Computed values

- tetragonal BaPbSr2Hf4O12 (space group I4/mmm): LDA (remark: doubtful) hole mass (harmonic mean over directions) 1.411 m_e
- CoCu (space group R-3m), (11-20) surface, 7.5 Å film: PBE work function 4.4 eV
- beta-Sn3N4 (space group P63/m), (0001) surface, 8.7 Å film: PBE work function 5.7 eV
- tetragonal PtCuAl4 (space group I422): EAM (force field) volume 16 Å³/atom
- hexagonal Ti7Nb3Si6 (space group P-62m): r2SCAN density of states within about 0.4 eV of the Fermi level 0.792 states/eV per atom
- orthorhombic BaCl2 (space group Pnma), (010) surface, 9.4 Å film: HSE06@PBE calculated band gap 6.3 eV
- orthorhombic IrPtGeSi(110) slab (space group Pmc21), 9.3 Å film: LDA calculated band gap 0.0 eV
- TiN(001) slab, 6.4 Å film: PBE mean distance to the nearest neighbour 2.062 Å, distance between the film's outermost nuclei 4.393 Å, shortest distance between two atoms 1.993 Å
- cubic YPb3 (space group Pm-3m): PBE volume 29 Å³/atom; vs experiment: volume = 28.05 Å³/atom (diffraction)
- monoclinic LiSbSe2(010) slab (space group Cm), 11.4 Å film: r2SCAN electron affinity 4.3 eV
- monoclinic Sb4Se3Te3 (space group Pm), two-dimensional structure, 2 layers: PBE mean electron effective mass 0.11 m_e
- tetragonal InGa7Sb8 (space group P-4m2), far pair: r2SCANh calculated widest gap near the Fermi level 0.246 eV, calculated gap between filled and empty levels 0.246 eV
- cubic Si7C (space group P-43m): PBEsol volume 17 Å³/atom
- tetragonal YPbPS(110) slab (space group P4/mmm), 8.7 Å film: rev-vdW-DF2 (remark: doubtful: it includes the strain energy of another functional's geometry) surface energy 0.7 J/m2
- In3GaAlSb5 (space group R3m), (11-20) surface, 4.5 Å film: PBE (remark: doubtful: it includes the strain energy of another functional's geometry) surface energy 0.3 J/m2
- alpha-Ti (space group P63/mmc), (0001) surface, 11.5 Å film: r2SCAN (remark: doubtful: it includes the strain energy of another functional's geometry) surface energy 2.2 J/m2; vs experiment: Ti (P63/mmc): mean surface energy = 1.7 J/m²